First-principles data

## TiNbN2 in P4/mmm, +1.5% (001) biaxial strain, out-of-plane dimension fixed
PBE results
density of states within about 0.2 eV of the Fermi level: 0.492 states/eV per atom
mean Fermi velocity: 7.492 10⁵ m/s
energy relative to the unstrained cell: 9.113 meV/atom
mean in-plane stress, positive in tension: 10.19 GPa

## ZrCoSb in F-43m, in the unit cell of ZrCoBi
WC results
net moment: 0.0 μB/atom

## AuCuSn8 in C222, -1% uniaxial strain along [100]
PBEsol results
remark: doubtful
density of states within about 0.2 eV of the Fermi level: 0.447 states/eV per atom

## ordered W0.5Mo0.5S2 in P-3m1
rev-vdW-DF2 results
density: 6.292 g/cm³
mean distance to the nearest neighbour: 2.413 Å
lattice constant a: 3.170 Å
lattice constant c: 24.75 Å
mean distance from the S site to its 3 nearest neighbours: 2.413 Å

## Pd2Ni2GeSi3 in Pm, biaxial ε_∥ = -3.6%, (010) plane
MACE-MPA-0 (machine-learned potential) results
energy relative to the unstrained cell: 15.26 meV/atom
mean in-plane stress, positive in tension: -4.514 GPa

## NiWO4 in P2/c
BLYP results
largest spin moment on one atom: 1.554 μB
expt.: ordered moment 2.25 μB (single crystal, for Ni, single-crystal neutron diffraction)

## AgCuAl3 in R3m
PBE results
volume: 16 Å³/atom

## chalcopyrite CuInS2 in I-42d
PBEsol results
melting point: 1132 K
expt.: melting point 1400 K (chalcopyrite)

## Hg2PCl in R3m, in the unit cell of Hg2AsCl
PBE results
density of states within about 0.2 eV of the Fermi level: 0.119 states/eV per atom

## Ga5AlP6 in C222, biaxial ε_∥ = +1.2%, (001) plane
HSE06@PBE results
calculated smallest direct gap: 2.141 eV

## PdTe2 in P-3m1, biaxial ε_∥ = -1%, (0001) plane
PBE results
lattice constant a: 4.048 Å
lattice constant c: 5.262 Å
density: 8.042 g/cm³
mean distance to the nearest neighbour: 2.721 Å
shortest distance from Pd to its first shell of neighbours: 2.721 Å
longest distance from Pd to its first shell of neighbours: 2.721 Å
expt.: unstrained PdTe2 (Cd(OH)2 (C6) type, P-3m1): density 8.3 g/cm³ (single crystal, X-ray density); unstrained PdTe2 (Cd(OH)2 type, P-3m1): a = 4.037, c = 5.126 Å (293 K, X-ray powder diffraction)

## double perovskite Cs2AgInBr6
PBE results
remark: doubtful: the gap is so narrow that the bands may be inverted
hole mass (harmonic mean over directions): 0.521 m_e

## HfAu3 in R-3m
r²SCAN+rVV10 results
energy of formation: -0.4 eV/atom

## tetragonal BaTiO3, +1% (001) biaxial strain, out-of-plane dimension fixed
rigid-ion Morse (force field) results
remark: doubtful
energy relative to the unstrained cell: 2.767 meV/atom
mean in-plane stress, positive in tension: 3.363 GPa

## InGaAl2N4 in P-42m, biaxial ε_∥ = +1.5%, (100) plane
HSE06@PBE results
calculated band gap: 3.1 eV

## SnCdS2, sheet, on the lattice of SnCdSe2
rSCAN results
remark: doubtful
ionization energy: 6.1 eV

## BaAl2ZrO6 in P4/mmm
PBE results
mean electron mass: 0.63 m_e

## ordered AgSn0.5Si0.5 in Pmn21
PET-MAD-S 1.6 (machine-learned potential) results
lowest optical phonon at the zone centre (negative if imaginary): 45.91 cm⁻¹

## ordered Sn0.125Si0.875C in Pm, +4.5% [010]/[001] shear strain
r²SCAN results
calculated smallest direct gap: 1.927 eV

## Rb2PtC2 in P-3m1, in the unit cell of Cs2PtC2
r²SCAN results
remark: doubtful
hole mass (harmonic mean over directions): 0.439 m_e

## Sr2BiTaO6 in Pmm2
r²SCAN+rVV10 results
energy of formation: -2.7 eV/atom

## KScTi2O6 in Pmm2
PBE results
lattice constant a: 3.491 Å
lattice constant b: 7.552 Å
lattice constant c: 4.886 Å
density: 3.554 g/cm³
mean distance to the nearest neighbour: 1.963 Å

## ε-InSe
optB88-vdW results
shear modulus (Hill average): 13.18 GPa
Young's modulus (Hill average): 33.76 GPa
elastic constant C11: 59.78 GPa
elastic constant C12: 20.67 GPa
elastic constant C13: 13.17 GPa
elastic constant C33: 31.34 GPa

## ordered Sn0.125Si0.875 in Cm
PBEsol results
remark: doubtful: the gap is so narrow that the bands may be crossed or inverted
calculated smallest direct gap: 0.272 eV